Simulation summary

Task: estimate the DFT (PBEsol) result for rhombohedral Ir$_4$FeIn$_3$O$_{14}$ (space group R-3m, No. 166).
Answer: Poisson's ratio (Voigt–Reuss–Hill average) 0.290, polycrystalline longitudinal sound velocity 5.767 km s⁻¹, speed of sound (shear waves, polycrystal) 3.136 km s⁻¹ and Debye temperature Θ$_D$ from the average sound velocity 466.6 K

Task: estimate the DFT (r2SCAN) result for cubic In$_2$Hf$_6$N (space group Fm-3m, No. 225).
Answer: Poisson's ratio (Voigt–Reuss–Hill average) 0.352, polycrystalline longitudinal sound velocity 3.970 km s⁻¹, speed of sound (shear waves, polycrystal) 1.898 km s⁻¹ and Debye temperature Θ$_D$ from the average sound velocity 236.6 K

Task: estimate the hybrid DFT (HSE06) result for Y6In2NO (space group Fm-3m).
Answer: Poisson's ratio (Voigt–Reuss–Hill average) 0.209

Task: estimate the DFT (r2SCAN) result for triclinic BiIrSrBaO$_6$ (space group P1, No. 1).
Answer: Poisson's ratio (Voigt–Reuss–Hill average) 0.389, polycrystalline longitudinal sound velocity 4.686 km s⁻¹, speed of sound (shear waves, polycrystal) 1.996 km s⁻¹ and Debye temperature Θ$_D$ from the average sound velocity 273.4 K

Q: What does DFT (r2SCAN) give for monoclinic Ni$_2$PtCo$_3$FeMn (space group P2/m, No. 10)?
A: The Poisson's ratio (Voigt–Reuss–Hill average) is 0.325, the polycrystalline longitudinal sound velocity is 5.330 km s⁻¹, the speed of sound (shear waves, polycrystal) is 2.712 km s⁻¹ and the Debye temperature Θ$_D$ from the average sound velocity is 396.3 K.

Task: estimate the DFT (PBEsol) result for orthorhombic CoAl$_4$NiPt$_4$ (space group Amm2, No. 38).
Answer: Poisson's ratio (Voigt–Reuss–Hill average) 0.320, polycrystalline longitudinal sound velocity 5.073 km s⁻¹, speed of sound (shear waves, polycrystal) 2.613 km s⁻¹ and Debye temperature Θ$_D$ from the average sound velocity 366.4 K

Task: estimate the DFT (r2SCAN) result for Ta6RhNi (space group Pm-3).
Answer: Poisson's ratio (Voigt–Reuss–Hill average) 0.294, polycrystalline longitudinal sound velocity 4.873 km s⁻¹, speed of sound (shear waves, polycrystal) 2.634 km s⁻¹ and Debye temperature Θ$_D$ from the average sound velocity 343.1 K

Task: estimate the hybrid DFT (HSE06) result for cubic ordered Pd$_3$Al$_{0.5}$In$_{0.5}$ (space group Fm-3m, No. 225).
Answer: Poisson's ratio (Voigt–Reuss–Hill average) 0.404, polycrystalline longitudinal sound velocity 4.413 km s⁻¹, speed of sound (shear waves, polycrystal) 1.768 km s⁻¹ and Debye temperature Θ$_D$ from the average sound velocity 240.1 K

Q: What does DFT (PBEsol) give for cubic GaCrV$_6$ (space group Pm-3, No. 200)?
A: The Poisson's ratio (Voigt–Reuss–Hill average) is 0.316, the polycrystalline longitudinal sound velocity is 6.732 km s⁻¹, the speed of sound (shear waves, polycrystal) is 3.492 km s⁻¹ and the Debye temperature Θ$_D$ from the average sound velocity is 497.3 K.

Task: estimate the DFT (PBEsol) result for cubic Al$_3$V$_2$ (space group P4$_1$32, No. 213).
Answer: Poisson's ratio (Voigt–Reuss–Hill average) 0.304, polycrystalline longitudinal sound velocity 7.132 km s⁻¹, speed of sound (shear waves, polycrystal) 3.786 km s⁻¹ and Debye temperature Θ$_D$ from the average sound velocity 514.4 K

Q: What does DFT (r2SCAN) give for cubic SrGeS$_3$ (space group Pm-3m, No. 221)?
A: The Poisson's ratio (Voigt–Reuss–Hill average) is 0.280, the polycrystalline longitudinal sound velocity is 5.413 km s⁻¹, the speed of sound (shear waves, polycrystal) is 2.992 km s⁻¹ and the Debye temperature Θ$_D$ from the average sound velocity is 354.7 K.

Q: What does DFT-LDA give for cubic Bi$_4$UY$_3$ (space group Pm-3m, No. 221)?
A: The Poisson's ratio (Voigt–Reuss–Hill average) is 0.279, the polycrystalline longitudinal sound velocity is 3.465 km s⁻¹, the speed of sound (shear waves, polycrystal) is 1.919 km s⁻¹ and the Debye temperature Θ$_D$ from the average sound velocity is 206.0 K.

Task: estimate the DFT (r2SCAN) result for Zr3TiFe2As3 (space group Amm2).
Answer: Poisson's ratio (Voigt–Reuss–Hill average) 0.273, polycrystalline longitudinal sound velocity 5.746 km s⁻¹, speed of sound (shear waves, polycrystal) 3.213 km s⁻¹ and Debye temperature Θ$_D$ from the average sound velocity 417.9 K

Task: estimate the DFT (PBEsol) result for cubic Ca$_8$PN$_4$ (space group F-43m, No. 216).
Answer: Poisson's ratio (Voigt–Reuss–Hill average) 0.410, polycrystalline longitudinal sound velocity 5.242 km s⁻¹, speed of sound (shear waves, polycrystal) 2.043 km s⁻¹ and Debye temperature Θ$_D$ from the average sound velocity 246.1 K

Task: estimate the DFT (PBEsol) result for W (tungsten).
Answer: Poisson's ratio (Voigt–Reuss–Hill average) 0.307, polycrystalline longitudinal sound velocity 5.147 km s⁻¹, speed of sound (shear waves, polycrystal) 2.717 km s⁻¹ and Debye temperature Θ$_D$ from the average sound velocity 361.3 K
As measured, it has a Poisson's ratio of 0.28 (bcc), a longitudinal speed of sound of 5220 m/s (298 K, annealed), a transverse speed of sound of 2870 m/s (bcc) and a Debye temperature of 400 K (calorimetric, low-temperature limit).

Q: What does DFT-LDA give for rock-salt zinc selenide?
A: The Poisson's ratio (Voigt–Reuss–Hill average) is 0.296, the polycrystalline longitudinal sound velocity is 4.677 km s⁻¹, the speed of sound (shear waves, polycrystal) is 2.516 km s⁻¹ and the Debye temperature Θ$_D$ from the average sound velocity is 319.6 K.
When ZnSe (F-43m) is measured, the Poisson's ratio is 0.28 (polycrystal, CVD), the longitudinal speed of sound is 4.58 km/s, the transverse speed of sound is 2.46 km/s and the Debye temperature is 276 K (calorimetric, T→0 limit from published cryogenic heat capacities).